DFT results

Co₂C (space group Pnnm), uniaxial strain ε = +2.4% along [100] / MACE-MPA-0 (machine-learned potential) / volume 9.2 Å³ per atom; vs experiment: unstrained Co2C (Pnnm): volume = 9.38 Å³/atom (diffraction)